BiSbSe3, isolated sheet
functional: PBE+D3(BJ)
computed bandgap energy: 0.71 eV

Cs5NaSe3 (space group P-62m, hexagonal)
functional: HSE06@PBE
computed bandgap energy: 2.01 eV

MgZn2O3 (space group P3m1, trigonal), +1.5% biaxial strain in the (0001) plane
functional: PBE0@PBE
computed bandgap energy: 3.61 eV
experimental value: MgZn2O3 (alloy, P63mc): band gap 3.99 eV (film, optical transmission)

In2TeSe (space group Cm, monoclinic), -1.6% uniaxial strain along [100]
functional: PBE+D3(BJ)
computed bandgap energy: 0.29 eV

Ge2Si5C5 (space group P3m1, trigonal), at 0.5 GPa
functional: GFN1-xTB (tight binding)
remark: doubtful: it relaxed to a cell whose proportions differ from the given one's by over 8%
computed bandgap energy: 0.00 eV

Na2CO3 (space group C2/m), +3% biaxial strain in the (010) plane
functional: HSE06@PBE
computed bandgap energy: 5.41 eV

TiWAl6 (space group Cmmm, orthorhombic)
functional: AM05
computed bandgap energy: 0.00 eV

Rh3AgB4 (space group Pmm2, orthorhombic), +1.5% uniaxial strain along [001], other dimensions held
functional: PBE
computed bandgap energy: 0.00 eV

Li2HfWO6 (space group R3, rhombohedral), -3% uniaxial strain along [0001]
functional: HSE06@PBE
computed bandgap energy: 4.93 eV

ε-FeSi-type nickel monosilicide, -1.2% uniaxial strain along [001]
functional: PBEsol
computed bandgap energy: 0.00 eV
experimental value: unstrained NiSi (Pnma): band gap 0 eV (a metal, no gap)

In3AlO6 (space group R3), +1.6% biaxial strain in the (0001) plane, other dimensions held
functional: HSE06@PBE
computed bandgap energy: 2.80 eV

ZrNCl, sheet, +2.4% biaxial strain in its plane
functional: revPBE
computed bandgap energy: 1.66 eV